compound	space group	system	method	theoretical bandgap [eV]	lab value
LiCoAs	P4/nmm	(100) surface, 9.4 Å film	WC	0.00	-
Hf2Se3S	P-3m1	-	r2SCAN+rVV10	0.86	Hf2Se3S (alloy, P-3m1): band gap = 1.35 eV (300 K, optical absorption edge)
Co₂MnSi	-	thin (110)-oriented layer, thickness t ≈ 8 Å	optB86b-vdW	0.00	-
hexagonal CuAu	P6̄m2	-	PBEsol+D3(BJ)	0.00	-
rhombohedral ZnGeN₂	R3̄m	-	GGA-PBE	0.68	ZnGeN2 (Pna21): band gap = 3.4 eV (photoluminescence)
MoW2SeS5	-	sheet	GFN1-xTB (tight binding)	1.71	-
rhombohedral ordered In₀.₅Ga₀.₅Se	R3m	-	PBE0@PBE	1.52	-
InAs	-	thin (110)-oriented layer, about 9 Å thick, with antimony in place of the outermost arsenic	HSE06@PBE	1.14	-